Computed values

According to PET-OMat-S+D3(BJ) (machine-learned potential), TiSn$_{2}$S$_{3}$Se$_{3}$ (P3m1) (+1.6% biaxial strain in the (0001) plane) has a V/N of 23.2 A^3/atom. According to SevenNet-l3i5 (machine-learned potential), AgMnSi (F-43m) has a V/N of 18.1 A^3/atom. At the MACE-MPA-0 (machine-learned potential) level, NiPt$_{2}$ (Fm-3m) shows a V/N of 16.0 A^3/atom. At the DFT-LDA level, ordered W$_{0.5}$Mo$_{0.5}$O$_{3}$ (P4cc) (-1.6% biaxial strain in the (001) plane) shows a V/N of 12.4 A^3/atom. At the LAK level, SnSb (P4/mmm) shows a V/N of 31.2 A^3/atom. In experiments on SnSb (Fm-3m), the volume is 28.79 Å³/atom (diffraction). At the GGA-PBE level, PdPtTe$_{2}$ (P-3m1) shows a V/N of 22.2 A^3/atom. At the GGA-PBE level, ordered SnS$_{0.5}$Te$_{0.5}$ (Pm) shows a V/N of 31.4 A^3/atom. At the rev-vdW-DF2 level, ordered MoS$_{0.5}$Se$_{0.5}$Te (P3m1) (+2% biaxial strain in the (0001) plane) shows a V/N of 22.8 A^3/atom.